Relaxed structures from a DFT study of ZnTe (F-43m) with I on 1.56% of the Te sites (2.8×10²⁰ cm⁻³); periodic array of neutral dopants, at the undoped r2SCAN+rVV10 lattice

They can include metastable forms, forms that only their symmetry keeps from distorting, and reference structures, such as a clean host or a free molecule. Many lattices were held, and may come from another functional.

A doped cell (1 I, 63 Te and 64 Zn atoms), relaxed in r2SCAN on the undoped crystal's lattice:
128
Lattice="0 12.1628 12.1628 12.1628 0 12.1628 12.1628 12.1628 0" pbc="T T T"
Zn 3.037 3.037 0.024
Zn 6.082 6.082 0
Zn 9.122 9.122 0
Zn 12.166 12.166 0.024
Te 1.52 1.52 1.531
Te 4.562 4.562 1.521
Te 7.602 7.602 1.52
Te 10.641 10.641 1.521
Zn 6.08 3.041 3.042
Zn 3.041 6.08 3.042
Zn 9.122 6.082 3.04
Zn 6.082 9.122 3.04
Zn 12.163 9.124 3.042
Zn 9.124 12.163 3.042
Zn 15.206 12.16 3.046
Zn 12.16 15.206 3.046
Te 4.56 1.521 4.562
Te 1.521 4.56 4.562
Te 7.601 4.562 4.56
Te 4.562 7.601 4.56
Te 10.641 7.603 4.56
Te 7.603 10.641 4.56
Te 13.682 10.643 4.562
Te 10.643 13.682 4.562
Zn 9.099 3.037 6.085
Zn 6.08 6.08 6.082
Zn 12.166 6.105 6.085
Zn 3.037 9.099 6.085
Zn 9.124 9.124 6.082
Zn 15.206 9.127 6.078
Zn 6.105 12.166 6.085
Zn 12.164 12.164 6.082
Zn 18.239 12.16 6.078
Zn 9.127 15.206 6.078
Zn 15.203 15.203 6.082
Zn 12.16 18.239 6.078
Te 7.591 1.52 7.602
Te 4.56 4.56 7.601
Te 10.629 4.575 7.583
Te 1.52 7.591 7.602
Te 7.602 7.602 7.597
Te 13.683 7.612 7.602
Te 4.575 10.629 7.583
Te 10.643 10.643 7.601
Te 16.723 10.643 7.603
Te 7.612 13.683 7.602
Te 13.683 13.683 7.602
Te 10.643 16.723 7.603
Zn 9.112 6.091 9.128
Zn 15.2 6.105 9.119
Zn 6.091 9.112 9.128
Zn 12.16 9.127 9.125
Zn 18.242 9.124 9.122
Zn 9.127 12.16 9.125
Zn 15.203 12.164 9.121
Zn 21.261 12.166 9.119
Zn 6.105 15.2 9.119
Zn 12.164 15.203 9.121
Zn 18.239 15.206 9.125
Zn 9.124 18.242 9.122
Zn 15.206 18.239 9.125
Zn 12.166 21.261 9.119
Zn 12.038 3.165 9.246
Zn 3.165 12.038 9.246
Te 7.601 4.561 10.642
Te 4.561 7.601 10.642
Te 10.643 7.602 10.642
Te 16.725 7.603 10.644
Te 7.602 10.643 10.642
Te 13.684 10.643 10.642
Te 19.763 10.641 10.644
Te 10.643 13.684 10.642
Te 16.723 13.682 10.642
Te 7.603 16.725 10.644
Te 13.682 16.723 10.642
Te 10.641 19.763 10.644
Te 10.629 1.501 10.656
Te 13.702 4.575 10.656
Te 1.501 10.629 10.656
Te 4.575 13.702 10.656
Zn 6.082 6.082 12.164
Zn 12.157 6.091 12.172
Zn 9.121 9.121 12.164
Zn 15.203 9.124 12.161
Zn 6.091 12.157 12.172
Zn 12.16 12.16 12.157
Zn 18.242 12.163 12.161
Zn 9.124 15.203 12.161
Zn 15.206 15.206 12.157
Zn 21.275 15.209 12.172
Zn 12.163 18.242 12.161
Zn 15.209 21.275 12.172
Te 10.643 4.561 13.684
Te 7.602 7.602 13.683
Te 13.688 7.602 13.683
Te 4.561 10.643 13.684
Te 10.643 10.643 13.683
Te 16.725 10.641 13.682
Te 7.602 13.688 13.683
Te 13.683 13.683 13.673
Te 19.765 13.678 13.683
Te 10.641 16.725 13.682
Te 16.723 16.723 13.683
Te 13.678 19.765 13.683
Zn 9.121 6.082 15.202
Zn 6.082 9.121 15.202
Zn 12.157 9.112 15.194
Zn 9.112 12.157 15.194
Zn 15.2 12.166 15.18
Zn 12.166 15.2 15.18
Zn 18.254 15.209 15.194
Zn 15.209 18.254 15.194
Te 10.643 7.601 16.724
Te 7.601 10.643 16.724
Te 13.702 10.629 16.71
Te 10.629 13.702 16.71
Te 16.738 13.664 16.71
Te 13.664 16.738 16.71
Te 19.765 16.723 16.724
Te 16.723 19.765 16.724
Zn 12.038 12.038 18.12
Zn 15.328 15.328 18.12
Zn 18.254 18.254 18.238
Zn 21.275 21.275 18.238
Te 10.629 10.629 19.783
I 13.683 13.683 19.765
Te 16.738 16.738 19.783
Te 19.765 19.765 19.769
